DFT results

Formula; Space group; System; Method; Remark; Result; experiment
Si₅CGe₄; I-4m2; strained +3.6% in shear between [110] and [001]; PET-OMAD-S (machine-learned potential); -; "strain energy 4.654 meV atom⁻¹; shear component of the stress tensor 2.259 GPa"; -
Sc₃TiCu₄; P4/mmm; -; MACE-MPA-0 (machine-learned potential); -; bulk elastic modulus 85 GPa; -
Nb4SiCN2; Pmm2; -; GGA-PBEsol; -; formation energy per atom -0.5 eV atom⁻¹; -
Ga₅As₄Sb; R3m; -; vdW-DF-cx; -; theoretical electronic band gap 0.0 eV; -
NaLaHfO₄; P4/nmm; keeping the NaLaTiO₄ lattice; r²SCAN; -; "mean nearest-neighbor separation 2.050 Å; average distance from the Hf site to its 5 nearest neighbors 1.957 Å"; -
W3MoS4O4; Pm; -; r2SCAN+D3(BJ); without LO-TO splitting; highest Γ-point phonon frequency 643 cm⁻¹; -
Ca2AgZn3; R-3m; -; GGA-PBEsol; -; formation energy per atom -0.3 eV atom⁻¹; -
TiNb₂RuN₂; Imm2; -; GGA-PBEsol; -; "polycrystalline longitudinal sound velocity 6.968 km/s; polycrystalline shear wave velocity 3.763 km/s; θD from the mean sound velocity 543.7 K"; -
V₃Cr₂W₇; Immm; (100) plane strained biaxially by +1.2%; HSE12s; -; theoretical electronic band gap 0.0 eV; -
GaMoO4F; P4/nmm; -; SOGGA; -; effective mass of electrons 1.38 m_e; -
Hf₂TaSe₄Te₂; P3m1; +1% axial strain in the [1-100] direction; r2SCAN+D3(BJ); -; volume per atom 26 Å3/atom; -
SrCuCrAs2; F222; -; HSE; -; magnetic moment per atom 0.6 μB/atom; -
Ag₂Hf₂NbPO₁₀; C2; -; optB88-vdW; doubtful: it includes the strain energy of another functional's geometry; formation energy per atom -2.6 eV atom⁻¹; -
Hf₂CrIn; P4/mmm; +2.4% axial strain in the [100] direction; HSE03+SOC; -; theoretical electronic band gap 0.0 eV; -
Ga2TaSbO8; Cmmm; -; SevenNet-l3i5 (machine-learned potential); -; bulk elastic modulus 178 GPa; -
CdSnP2; I-42d; on the lattice of ZnSnP2; TASK; -; theoretical lowest direct bandgap 2.101 eV; unstrained CdSnP2 (I-42d): band gap 1.17 eV